Computed values

compound & symmetry & case & method & remark & result & expt. \\
\hline
Ca₃Sb₂ (calcium antimonide) & #164 & - & PBEsol & - & volumetric mass density 3.795 g/cc; mean NN distance 3.141 angstrom; cell parameter a 5.217 angstrom; c-axis length 6.753 angstrom; avg. 1NN shell distance (Ca site) 3.343 angstrom & - \\
Hf3SSe3Te2 & P3m1 & - & rVV10 & - & second-order elastic constant C33 42.07 GPa; second-order elastic constant C44 10.65 GPa; Poisson's ratio (Hill) 0.241 & - \\
MgSO₄ (magnesium sulfate) & #82 & ε_[001] = -0.5%, uniaxial & r2SCAN & - & calculated band gap 6.41 eV & - \\
In₄GaP₂Sb₃ & #160 & +0.8% (0001) biaxial strain & PBEsol & - & mean atomic volume 29.9 A^3/atom & - \\
Ti₂TaMoNb₂C₆ & #5 & -1% (001) biaxial strain & r2SCAN & - & calculated band gap 0.00 eV & - \\
Ca₂N₂F & #15 & +2% (001) biaxial strain & r2SCAN & - & cell parameter a 12.73 angstrom; lattice parameter b 4.150 angstrom; c-axis length 6.080 angstrom; volumetric mass density 2.782 g/cc; mean NN distance 1.923 angstrom; shortest N–neighbor distance in the first coordination shell 1.330 angstrom & - \\
hexagonal tungsten mononitride & #187 & strained +0.75% in shear between [0001] and [11̄00] & HISS & without LO-TO splitting & highest optical phonon frequency at Γ 519 cm^-1 & - \\
MgZnHgO₃ & #10 & uniaxial [001] strain of +2%, laterally clamped & rev-vdW-DF2 & - & calculated band gap 0.80 eV & - \\
KBi₂NbO₆ & #12 & - & MACE-MPA-0 (machine-learned potential) & - & enthalpy of formation -1.98 eV/atom & - \\
ScHf₂N₃ & #71 & - & rSCAN & - & enthalpy of formation -2.15 eV/atom & - \\
ReB2 & R-3m & - & PBEsol & - & mean atomic volume 8.8 A^3/atom & ReB2 (P63/mmc): volume = 9.08 Å³/atom (diffraction) \\
HfNbN2 & Pmmn & - & PBEsol & - & mean atomic volume 11.0 A^3/atom & - \\
Mg₄CdZnO₆ & #6 & - & HSE06 & - & enthalpy of formation -2.16 eV/atom & - \\
LaYOs₂Ge₂Si₄ & #38 & - & SevenNet-l3i5 (machine-learned potential) & without LO-TO splitting & highest optical phonon frequency at Γ 482 cm^-1 & - \\
Al2B3N4Sb & Imm2 & - & PBEsol & - & mean atomic volume 10.5 A^3/atom & - \\
AgNi₂AlO₄ & #121 & - & r2SCAN & - & cell parameter a 4.884 angstrom; c-axis length 7.798 angstrom; volumetric mass density 5.647 g/cc; mean NN distance 1.886 angstrom; shortest Ag–neighbor distance in the first coordination shell 2.333 angstrom; largest Ag–ligand distance in the first coordination shell 2.333 angstrom & - \\
HfSnS2Te2 & P3m1 & - & rVV10 & - & mean atomic volume 27.8 A^3/atom & - \\
A15 Nb₃Rh & - & - & PBEsol & - & B0 220 GPa & - \\
Ti3Zn2Al & Cmmm & - & r2SCAN & - & mean atomic volume 15.5 A^3/atom & - \\
dreyerite (bismuth vanadate) & - & - & LDA & doubtful: it includes the strain energy of another functional's geometry & enthalpy of formation -2.24 eV/atom & - \\
Al₇GaP₃As₄Sb & #6 & - & PBEsol & - & hole effective mass (harmonic mean over directions) 0.270 mₑ; arithmetic mean of the Voigt and Reuss shear moduli 40.33 GPa; aggregate Young's modulus Y (VRH) 102.3 GPa; highest zone-center phonon frequency of the computed cell 425.9 cm^-1; mixing energy relative to Ga₈P₃As₄Sb and Al₈P₃As₄Sb in the Pm structure 1.848 meV atom⁻¹; Poisson's ratio (Hill) 0.269 & - \\
Fr2Tl2IBr3 & Pm & - & HSE06 & - & calculated band gap 3.89 eV & - \\
V2NbCN2 & Imm2 & - & LDA & - & electronic density of states near the Fermi level (within about 0.4 eV) 0.328 states/eV per atom & - \\
K4H3F & I4/mmm & at 3 GPa & HISS & - & calculated band gap 5.38 eV & - \\